Computed values

| Crystal | Symmetry | System | Method | Remark | Result | lab value |
|---|---|---|---|---|---|---|
| W2Mo3S10 | Cm | - | rVV10 | - | computed minimum direct band gap 1.333 eV | Mo0.6W0.4S2 (alloy, P63/mmc): optical gap = 1.83 eV (film, 5.2 nm, A exciton peak in optical transmission) |
| TiNb2Ru6Al3 | Immm | - | DFT-HSE06 | - | computed energy gap 0.00 eV | - |
| SrPb2O2Cl2 | C2/m | neutral O vacancy defect (Vac_O), periodic cell with 28 atoms | r²SCAN+rVV10 | - | mean outward relaxation of the nearest neighbours around the defect -0.054 angstrom; maximum host-atom displacement Δr_max 0.288 angstrom | - |
| MgPbS2 | R-3m | (11-20) face, thickness t = 9.7 Å | DFT-PBEsol | - | valence band maximum below the vacuum level 4.28 eV | - |
| ordered CdSn0.5Si0.5As2 | I-42m | neutral Si-on-As antisite (Si_As), periodic cell with 32 atoms | HSE12s | - | density of states within about 0.4 eV of the Fermi energy 0.167 states/eV per atom | - |
| Mn2RhGa | F-43m | - | DFT-PBEsol | not the ground state; doubtful | density of states within about 0.4 eV of the Fermi energy 1.122 states/eV per atom; spin polarization near the Fermi level -24.95 % | - |
| KNa2VO4 | I-42m | (100) face, thickness t = 5.7 Å | DFT-HSE06 | - | electron affinity 1.71 eV | - |
| Ta2NbW2Mo4 | C2/m | - | PBEsol+DMFT | - | largest lasting magnetic moment of any d shell in the paramagnetic regime 0.072 Bohr magnetons; instantaneous d-shell moment (maximum over sites) 1.738 Bohr magnetons; m*/m_band 1.048 | - |
| W3S4Te2 | Cm | - | rVV10 | doubtful | conduction-band effective mass 0.55 m_e | - |
| RhPd4Ni4 | I4/mmm | - | MACE-MPA-0 (machine-learned potential) | - | C44 109.2 GPa; Poisson's ratio (Hill) 0.324; longitudinal acoustic velocity (polycrystalline average) 5.170 km/s; polycrystalline shear wave velocity 2.636 km/s; Debye temperature from elastic constants 370.0 K | - |
| BaRh2Zn | R-3m | (11-20) face, thickness t = 11.1 Å | DFT-HSE06 | doubtful: it includes the strain energy of another functional's geometry | specific surface energy 1.03 J/m2 | - |
| Ba2LaRuO6 | P-1 | - | DFT-HSE06 | not the ground state | computed highest occupied to lowest unoccupied eigenvalue gap 2.215 eV; maximum site-projected spin moment 2.193 Bohr magnetons | ordered moment = 1.96 μB (powder, for Ru, neutron diffraction) |
| Sr2Ga2Al | C2/m | (010) face, thickness t = 9.2 Å | SOGGA | - | E_vac − E_F 3.13 eV | - |
| zirconium germanate | I41/a | Pd substitutional on Ge (Pd_Ge), 1 out of 4 | DFT-HSE06 | - | computed max. energy gap near E_F 3.033 eV; computed highest occupied to lowest unoccupied eigenvalue gap 3.033 eV | - |
| Ta2Pd4Ag3 | C2/m | - | mBEEF | - | density of states within about 0.4 eV of the Fermi energy 0.353 states/eV per atom | - |
| Ru3PtAl4 | Pmmm | Ga substitutional on Al (Ga_Al) (next to 6 Al, 2 Pt and 6 Ru), 1 out of 16 | DFT-HSE06 | - | substitution energy E_sub 0.81 eV | - |
| Pd2AgSn4 | R-3m | (10-11) surface, 11.2 Å film | DFT-r2SCAN | - | E_vac − E_F 4.40 eV | - |
| MoPtPd | - | (110) film, about 11 Å thick (on the ordered crystal's own axes), with Ni for the outermost Pd | DFT-r2SCAN | - | density of states within about 0.2 eV of the Fermi energy 0.873 states/eV per atom | - |
| TaPt8 | I4/mmm | - | PET-OMat-S (machine-learned potential) | - | formation energy -0.43 eV atom⁻¹ | - |
| CoPd2Al3 | P4/mmm | (110) face, thickness t = 6.2 Å | DFT-r2SCAN | - | density of states within about 0.2 eV of the Fermi energy 0.461 states/eV per atom; spin polarization near the Fermi level -13.11 %; maximum site-projected spin moment 1.227 Bohr magnetons | - |
| BaPdSbO6 | P312 | neutral O vacancy defect (Vac_O), periodic cell with 27 atoms | DFT-r2SCAN | - | density of states within about 0.4 eV of the Fermi energy 0.518 states/eV per atom | - |
| Hf6PdGa2 | P-62m | neutral interstitial Ar (Ar_i), periodic cell with 27 atoms | DFT-r2SCAN | - | maximum host-atom displacement Δr_max 0.515 angstrom | - |
| ordered AgBTe0.5Se1.5 | P1 | - | GW (G0W0 from PBE) | - | strong-absorption edge at α = 10 × 10⁴ cm⁻¹ 2.898 eV; R(589 nm) 27.74 %; RI at 589 nm 3.225; imaginary refractive index (589 nm) 0.003; RI at 193 nm 2.012; imaginary refractive index (193 nm) 2.005 | - |
| ordered SrMg0.5Zn0.5 | - | (110) surface slab, film thickness ~14 Å, plane indexed on the ordered lattice, Cd replacing the outermost Zn atoms | DFT-r2SCAN | - | density of states within about 0.2 eV of the Fermi energy 0.823 states/eV per atom | - |
| Sc2Ni | Fd-3m | Fe substitutional on Ni (Fe_Ni), 1 out of 8 | r²SCAN+rVV10 | - | substitution energy E_sub 1.45 eV | - |
| Ta2NbWS8 | P-6m2 | neutral H interstitial, 36-atom cell | r²SCAN+D3(BJ) | - | maximum host-atom displacement Δr_max 0.047 angstrom | - |
| trirutile-type nickel tantalate | - | (001) face, thickness t = 9.0 Å | DFT-HSE06 | - | computed energy gap 3.97 eV | - |
| LaCo2B2 | I4/mmm | (100) surface, 7.1 Å film | DFT-PBEsol | - | density of states within about 0.2 eV of the Fermi energy 0.747 states/eV per atom | - |
| Sc4Rh2PdZn | R-3m | Ta substitutional on Sc (Ta_Sc) (next to 1 Pd, 4 Rh and 3 Zn), 1 out of 16 | DFT-HSE06 | - | density of states within about 0.4 eV of the Fermi energy 0.469 states/eV per atom | - |
| Mg3S2Se | Cc | (010) face, thickness t = 12.2 Å | DFT (LDA) | - | electron affinity 3.66 eV | - |
| Sr4PSe2 | Cmcm | S substitutional on P (S_P), 1 out of 6 | DFT-r2SCAN | - | unit cell dimension a 4.333 angstrom; cell parameter along the b axis 14.36 angstrom; c-axis lattice parameter 14.73 angstrom; ⟨d_NN⟩ (dopant site, 6-fold coordination) 3.168 angstrom; relative change in mean atomic volume -0.032 % | - |
| ordered LaNi2In0.5Ga1.5 | P-4m2 | neutral La-on-Ga antisite (La_Ga) (4-fold site), periodic cell with 30 atoms | DFT-r2SCAN | - | density of states within about 0.4 eV of the Fermi energy 0.712 states/eV per atom | - |